Calculated properties

formula & symmetry & system & theory & result & expt. \\
\hline
zinc-blende AlP & F-43m & +2.4% biaxial strain in (110), no Poisson relaxation & GFN1-xTB (tight binding) & lowest Γ-point phonon frequency excluding acoustic modes (imaginary reported as negative) 331.7 cm-1 & - \\
AlRh & Pm-3m & lattice parameters set to NiAl values & DFT (PBE) & C44 161.3 GPa; Poisson's ratio (Hill) 0.311; polycrystalline longitudinal sound velocity 7.460 km s⁻¹; shear sound speed (polycrystalline) 3.907 km s⁻¹; elastic Debye temperature θ_D 566.5 K & - \\
Si4TiZr & C2/m & - & vdW-DF-cx & DOS within ~0.4 eV of E_F 0.266 states/eV per atom & - \\
hexagonal BN & - & under 6 GPa & DFT-LDA & average volume per atom 7.7 Å³ per atom & BN (P63/mmc) at ambient pressure: volume 9.04 Å³/atom (diffraction) \\